## Pt2Si (diplatinum silicide) (Immm)
DFT-r2SCAN results
density of states within about 0.2 eV of the Fermi energy: 0.330 states/eV per atom
average Fermi velocity: 8.144 10⁵ m/s
unscreened plasma energy averaged over polarisation directions: 7.084 eV
ρ0λ averaged over transport directions: 9.717 10⁻¹⁶ Ω m²

## chalcopyrite-type zinc germanium diphosphide
SevenNet-l3i5+D3(BJ) (machine-learned potential) results
atomic volume: 19.7 Å³/atom
observed: volume = 20.05 Å³/atom (diffraction)

## Fe2Mn2ZrHfP4 (C222)
DFT-PBEsol results
density of states within about 0.4 eV of the Fermi energy: 0.634 states/eV per atom
Hill shear modulus: 117.3 GPa
Young's modulus (Voigt–Reuss–Hill average): 299.2 GPa
highest phonon frequency at q = 0 for the cell used in the calculation: 476.2 cm^-1
ΔE_mix vs. I-4m2 ZrMnFeP2 and I-4m2 HfMnFeP2: 0.500 meV/atom
Voigt-Reuss-Hill Poisson ratio ν_VRH: 0.276

## Al4AsSb3 (P3m1)
DFT-PBEsol results
bulk elastic modulus: 57 GPa